Calculations on ScIrZn2 [Fm-3m, #225] with PBE yield a ρ of 9.92 g/cm^3, an energy above the convex hull of competing phases of 75 meV per atom, an atomisation energy per atom of 3.89 eV per atom and a density of states at the Fermi level of 0.65 per eV per atom.
With r²SCAN, we obtain for TlPaF6 [P4_2/m, #84] a net spin moment of 0.00 Bohr magnetons per atom.
With a fit to the RPA's screening (on r2SCAN's bands), we obtain for Mg2SiS4 [I-42m, #121] a screening parameter μ of 1.20 Å⁻¹.
Calculations on KBeMnF6 [C2/c, #15] with HSE06 yield a calculated band gap of 4.79 eV.
Calculations on BaAs2 [Pc, #7] with PBE yield a calculated smallest direct gap of 0.44 eV.
With r²SCAN, we obtain for Ag6Al2Ge2O9 [P1] a ρ of 5.90 g/cm^3, an energy above the convex hull of competing phases of 69 meV per atom and an atomisation energy per atom of 4.49 eV per atom.
With r²SCAN, we obtain for CsCu3CdF12 [P2_13, #198] a net spin moment of 0.00 Bohr magnetons per atom.
With HSE06, we obtain for CuGaSi2As4 [I-42m, #121] a calculated band gap of 0.63 eV.
With r2SCAN+rVV10, we obtain for K2TeI6 [R-3] an average volume per atom of 41.8 Å³/atom.
With r²SCAN, we obtain for ordered Ba0.45Sr0.55O [P4/mmm, #123] a K0 of 82 GPa.
With HSE06, we obtain for Bi3O3(OH)S [C2/m, #12] a calculated smallest direct gap of 2.30 eV.
With r²SCAN, we obtain for K2PbCl6 [Fm-3m, #225] a high-frequency dielectric constant ε∞ (r2SCAN) of 3.01.
With r²SCAN, we obtain for SrCuF6 [R-3m, #166] an average volume per atom of 12.2 Å³/atom.
Calculations on NdAg6As [Cmcm, #63] (no spin) with r²SCAN yield a ρ of 9.23 g/cm^3 and a density of states at the Fermi level of 0.25 per eV per atom.
Calculations on AlB2-type CrB2 with PBE yield an average volume per atom of 7.7 Å³/atom. When it is measured, the volume is 7.82 Å³/atom (diffraction).
With PBE, we obtain for Li2HfN2 [P-3m1, #164] a net spin moment of 0.00 Bohr magnetons per atom.